Within PET-OMat-S (machine-learned potential), an ultrathin sheet of TiZrTe4 (+2.4% biaxial strain in its plane) (remark: without LO-TO splitting) is found to have a highest-frequency Γ mode without LO–TO splitting of 228 cm⁻¹. Within GFN1-xTB (tight binding), Ga5P2As3 (I-4m2) (-2.4% biaxial strain in the (001) plane) is found to have an E_strain of 8.367 meV atom⁻¹ and an average in-plane normal stress (+ tensile, − compressive) of -2.479 GPa. Ni5Pt (P2/m) was studied in TPSS, where its magnetization M equals 0.61 Bohr magnetons per atom. VZrSi2 (Pmc2_1) was studied in PBE+rVV10L, where its DOS within ~0.2 eV of E_F equals 0.641 states/eV per atom. Al2Ti8C3N3 (P3m1) was studied in DFT (PBEsol), where its DOS within ~0.4 eV of E_F equals 0.429 states/eV per atom. Within DFT (PBEsol), Al3NO3 (R-3m) (+1% uniaxial strain along [0001]) is found to have a volume of 9.2 A^3/atom. Within DFT (LDA), SiSBr2 (C2/m) is found to have a volume of 24.9 A^3/atom. Within DFT (PBE), HgCdSSe (P3m1) is found to have a lattice parameter along the a axis of 4.313 Å, a c of 7.056 Å, a crystal density of 6.194 g/cc, an average distance from each atom to its closest neighbor of 2.621 Å, a distance from selenium to the closest atom in its first coordination shell of 2.682 Å and a longest Se–neighbour distance in the first coordination sphere of 2.703 Å. Within DFT (PBE), HgTe (P3221) (-1% biaxial strain in the (0001) plane) is found to have an ε_zz (z normal to the (0001) plane) of 0.461 %. Within DFT (r2SCAN), CaPbF4 (R-3m) is found to have a m_e* of 0.58 mₑ. KH2PO3Te (Cm) (-1.2% uniaxial strain along [010]) was studied in SCAN, where its m_e* equals 0.67 mₑ. Within DFT (PBE), an ultrathin sheet of MoSeTe (remark: doubtful) is found to have an EA of 4.01 eV. In the lab, BiTe (P-3m1) shows a formation enthalpy of -34 kJ/mol (298 K, EMF of concentration cells). BiTe (P6_3/mmc) was studied in PET-MAD-S 1.6 (machine-learned potential) (remark: doubtful: it includes the strain energy of another functional's geometry), where its formation energy per atom equals 0.11 eV per atom. AlOsBa2S6 (Fm-3m) was studied in MACE-MPA-0 (machine-learned potential), where its B_0 equals 73 GPa. Fe7Pt4Ni3 (Pm) was studied in DFT (PBE), where its DOS within ~0.4 eV of E_F equals 0.693 states/eV per atom, its spin polarization P close to the Fermi level equals -41.14 % and its largest atomic spin magnetic moment equals 2.806 Bohr magnetons. Within DFT (PBEsol), Zn2AgCd (Fm-3m) (on the lattice of MgAgZn2) is found to have a DOS within ~0.2 eV of E_F of 0.172 states/eV per atom and a ⟨v_F⟩ of 16.11 10⁵ m/s. Within revTPSS, Mg2Cd3Zn3O8 (P3m1) is found to have a computed direct gap E_g,dir of 0.276 eV. Within DFT (LDA), SnSi7 (Pmm2) (at 2 GPa) is found to have a volume of 20.5 A^3/atom. Within DFT (PBEsol), Li3AsO4 (Pmn2_1) (+2.4% uniaxial strain along [001], other dimensions held) is found to have a m_e* of 0.60 mₑ. AuNi4Co2Fe (Pmm2) was studied in DFT (r2SCAN), where its DOS within ~0.2 eV of E_F equals 0.631 states/eV per atom, its spin polarization P close to the Fermi level equals -55.53 % and its largest atomic spin magnetic moment equals 3.005 Bohr magnetons. Within DFT (PBEsol), β-NaS (P6_3/mmc) (+1% biaxial strain in the (0001) plane, other dimensions held) is found to have a softest optical mode frequency at q = 0 (negative if unstable) of 65.47 cm⁻¹. Within DFT (PBE), K2As2SnS6 (P-3) is found to have a softest optical mode frequency at q = 0 (negative if unstable) of 54.71 cm⁻¹, an average high-frequency dielectric constant of 6.163 and a static refractive index n(0) averaged over directions of 2.483. Within rev-vdW-DF2, zinc-blende SnGe is found to have a Hill-averaged shear modulus G_H of 26.68 GPa, a modulus of elasticity (Hill average) of 66.32 GPa, an energy difference ΔE with respect to the wurtzite phase of -17.31 meV atom⁻¹, a Hill-averaged Poisson ratio of 0.243, a Vickers hardness (empirical model) of 4.028 GPa and a v_L (polycrystal) of 3.872 km s⁻¹. Within DFT (PBE), InAlGa2Y2N6 (P1) is found to have a longest Ga–neighbour distance in the first coordination sphere of 2.041 Å. Within DFT (PBEsol), an ultrathin sheet of ReMoS3Se (-0.75% uniaxial strain along a shortest lattice vector) (remark: doubtful) is found to have a workfunction of 4.62 eV. Experimentally, PtTi (Pmma) has a = 4.592, b = 2.761, c = 4.838 Å (powder, on the paper's own axes). B19 PtTi (Pmma) was studied in DFT (PBE), where its crystal density equals 12.88 g/cc, its average distance from each atom to its closest neighbor equals 2.755 Å, its lattice parameter along the a axis equals 4.629 Å, its lattice parameter b equals 2.773 Å, its c equals 4.879 Å and its minimum distance from Pt to any other atom equals 2.755 Å. Within DFT (r2SCAN), Al4SiO8 (C2/m) (at 1.5 GPa) is found to have a harmonic mean of the directional hole effective masses of 6.027 mₑ. Within DFT (PBEsol), Sn4Ag4LaGd (P4mm) (+2% biaxial strain in the (110) plane) (remark: doubtful) is found to have a DOS within ~0.2 eV of E_F of 0.597 states/eV per atom and a spin polarization P close to the Fermi level of -36.50 %. Within DFT (PBEsol), NiAl (R-3m) (on the lattice of PtAl) is found to have an average distance from each atom to its closest neighbor of 2.623 Å and a ⟨d⟩ from the Ni site to its 12 NNs of 2.759 Å. Ti2ZrBa3O9 (Cmm2) was studied in PET-MAD-S 1.6 (machine-learned potential), where its volume equals 13.6 A^3/atom. Within HSE06@PBE, Nb2TaK3O9 (P4/mmm) is found to have a computed direct gap E_g,dir of 3.917 eV. Experimentally, MnBiO3 (monoclinic perovskite, C2) has an ordered moment of 3.2 μB (for Mn, 20 K, neutron powder diffraction). MnBiO3 (R3m) was studied in LDA+U, where its DOS within ~0.2 eV of E_F equals 0.120 states/eV per atom, its spin polarization P close to the Fermi level equals 100 % and its largest atomic spin magnetic moment equals 3.896 Bohr magnetons.